Crystal & Symmetry & Case & Functional & Remark & Volume [Å³/atom] & lab value \\
\hline
tetragonal HfO2 (hafnium dioxide) & P4_2/nmc & - & vdW-DF-C09 & - & 10.9 & HfO2 (P21/c): volume 11.53 Å³/atom (diffraction) \\
wurtzite AlAs & P63mc & - & r2SCAN & - & 22.9 & AlAs (F-43m): volume 22.67 Å³/atom (diffraction) \\
Li2ClF & P4/mmm & - & LDA & - & 12.1 & - \\
monoclinic SnSi3 & Pm & - & rev-vdW-DF2 & - & 23.7 & - \\
cuprous bromide-IV & P4/nmm & +1.5% (001) biaxial strain & PBE+D3(BJ) & doubtful: the cell may not be fully relaxed & 21.1 & unstrained CuBr (F-43m): volume 23.09 Å³/atom (diffraction) \\
tetragonal TiW3Co8 & P-4m2 & - & PET-OMat-S (machine-learned potential) & - & 12.0 & - \\
trigonal PtS2 (platinum(IV) sulfide) & P-3m1 & +0.8% (0001) biaxial strain & r2SCAN+D3(BJ)-ATM & doubtful: it relaxed to a cell whose proportions differ from the given one's by over 8% & 18.9 & unstrained PtS2 (P-3m1): volume 18.26 Å³/atom (diffraction) \\
trigonal Cd4S2SeTe & P3m1 & - & PBEsol & - & 27.9 & - \\